Calculated properties

SCAN0 gives Ga2AlNP2 (space group I-4m2, #119) (biaxially strained by -2.4% in the (001) plane) a computed lowest direct bandgap of 2.174 eV. HISS predicts that ZnHg4SSeTe3 (space group Cm, #8) has a computed lowest direct bandgap of 0.329 eV and a directional harmonic mean hole mass ⟨1/mh*⟩⁻¹ of 0.337 m_e. r2SCAN-L gives CaCdZn2Te4 (space group R3m, #160) a computed lowest direct bandgap of 1.121 eV. mTASK gives Cu2SiS3 (space group Cmc21, #36) (biaxially strained by -1% in the (001) plane) a computed lowest direct bandgap of 2.311 eV. In the lab, unstrained Cu2SiS3 (Cc) shows a band gap of 2.56 eV (powder).